{"formula": "δ-MoN", "sg": "P63mc", "case": "In substituting for Mo (site 2 of 2), 1 in 16", "xc": "LDA", "remark": "doubtful: it includes the strain energy of another functional's geometry", "substitution energy [eV]": 4.26}
{"formula": "Sn2SiGeO8", "sg": "Immm", "case": "P atom occupying an O lattice site (PO) (next to 1 Ge, 1 Si and 1 Sn), on 1 of 16 sublattice sites", "xc": "GGA-PBEsol", "net spin magnetisation per cell [μ_B]": 0.927, "maximum spin magnetic moment on a single atom [μ_B]": 0.362}
{"formula": "Sr3ZrHfSnO9", "sg": "Amm2", "xc": "r²SCAN", "remark": "doubtful", "directionally averaged hole effective mass (harmonic mean) [mₑ]": 1.198}
{"formula": "AuCrS2", "sg": "R-3m", "case": "(11-20) surface, 3.6 Å film", "xc": "GGA-PBE", "maximum spin magnetic moment on a single atom [μ_B]": 2.862}
{"formula": "Ge7C", "sg": "P-43m", "case": "neutral Ge-site vacancy (VGe) (next to 4 Ge), Ge-rich environment, 32 atoms per supercell", "xc": "GGA-PBE", "remark": "doubtful: it includes the strain energy of another functional's geometry", "E_f [eV]": 0.43}
{"formula": "wurtzite MgTe", "sg": "P63mc", "case": "(10-10) face, 4.0 Å slab", "xc": "r²SCAN+D3(BJ)", "ionization energy [eV]": 6.08}
{"formula": "hcp Pt", "case": "(10-10) face, 12.0 Å slab", "xc": "GGA-PBEsol", "remark": "doubtful: it includes the strain energy of another functional's geometry", "surface energy per unit area [J/m²]": 1.41, "lab value": "Pt (phase not stated): mean surface energy = 2.28 J/m² (at melting point)"}
{"formula": "ZrSn2GeSi2N8", "sg": "Pm", "xc": "PET-OMat-S (machine-learned potential)", "G_H [GPa]": 47.88, "aggregate Young's modulus Y (VRH) [GPa]": 127.8, "highest Gamma-point phonon wavenumber of the calculated cell [cm^-1]": 929.4}
{"formula": "SrCaSi", "sg": "Pnma", "case": "(010) face, 9.8 Å slab", "xc": "GGA-PBEsol", "ionization energy [eV]": 2.89}
{"formula": "CdZnSeTe", "sg": "R3m", "case": "(11-20) surface, 6.6 Å film", "xc": "GGA-PBE", "surface energy per unit area [J/m²]": 0.27}
{"formula": "2H-WS2", "sg": "P63/mmc", "case": "two-dimensional (2D) nanosheet, 3-layer", "xc": "LDA", "ionization energy [eV]": 5.38, "lab value": "WS2 (R3m): ionisation energy = 5.74 eV (film, 1 layer)"}
{"formula": "TiMoC", "sg": "P3m1", "case": "neutral Mo vacancy, 27-atom cell", "xc": "GGA-PBE", "average outward relaxation of the first-neighbor shell around the defect [Å]": 0.034, "maximum host-atom displacement [Å]": 0.057}
{"formula": "SrGeMoO6", "sg": "P312", "xc": "GGA-PBE", "Debye characteristic temperature from elastic data [K]": 399.3}
{"formula": "HfZrPtS6", "case": "two-dimensional (2D) nanosheet", "xc": "vdW-DF2", "theoretical largest E_g near the Fermi energy [eV]": 1.387, "theoretical energy gap between occupied and unoccupied states [eV]": 1.387}
{"formula": "InAl4", "sg": "I4/mmm", "case": "neutral interstitial B (B(i)), In-rich environment, 25 atoms per supercell", "xc": "GGA-PBE", "E_f [eV]": 1.01}
{"formula": "VF2", "sg": "P42/mnm", "xc": "PBE+U", "maximum spin magnetic moment on a single atom [μ_B]": 2.667}
{"formula": "CoNiSi4", "sg": "R-3m", "case": "neutral Co-on-Ni antisite (CoNi), 24-atom host supercell", "xc": "LAK", "density of electronic states g(E) within roughly 0.4 eV on either side of the Fermi level [states/eV per atom]": 0.218}
{"formula": "Ni3Ti-type HfPd3", "case": "(0001) face, 7.0 Å slab", "xc": "PET-OMAD-S (machine-learned potential)", "surface energy per unit area [J/m²]": 1.73}
{"formula": "In2GaAlN4", "sg": "P3m1", "case": "(11-20) face, 5.1 Å slab", "xc": "GGA-PBE", "mean NN distance [Å]": 1.936, "extent of the slab's atomic coordinates along the surface normal [Å]": 3.664, "min. internuclear distance [Å]": 1.812}
{"formula": "beta-Sn3N4", "case": "neutral N-site vacancy (VN) (site 2 of 2), N-rich environment, 28 atoms per supercell", "xc": "r²SCAN+rVV10", "remark": "doubtful: it includes the strain energy of another functional's geometry", "E_f [eV]": 1.58}
{"formula": "Cd2SSe", "sg": "Pm", "case": "As substituting for Se (site 2 of 4), 1 in 8", "xc": "GGA-PBE", "lattice parameter along the a axis [Å]": 7.007, "cell parameter along the b axis [Å]": 4.239, "cell length c [Å]": 14.97, "average distance from the impurity site to the 4 nearest atoms [Å]": 2.629, "atomic volume change ΔΩ/Ω_0 [%]": -0.109}
{"formula": "Ti2NbCN2", "sg": "Immm", "xc": "GGA-PBEsol", "density of electronic states g(E) within roughly 0.2 eV on either side of the Fermi level [states/eV per atom]": 0.367}
{"formula": "GaAlIn2O6", "sg": "Cm", "xc": "PBE+D3(BJ)", "remark": "doubtful: it includes the strain energy of another functional's geometry", "formation energy per atom [eV atom⁻¹]": -1.93}
{"formula": "α-CuInSe2", "case": "neutral Se-on-In antisite (SeIn), 32-atom host supercell", "xc": "GGA-PBEsol", "remark": "doubtful: the moment doesn't fit the electron count, so bands are partly filled on this k-mesh", "net spin magnetisation per cell [μ_B]": 0.532, "maximum spin magnetic moment on a single atom [μ_B]": 0.091}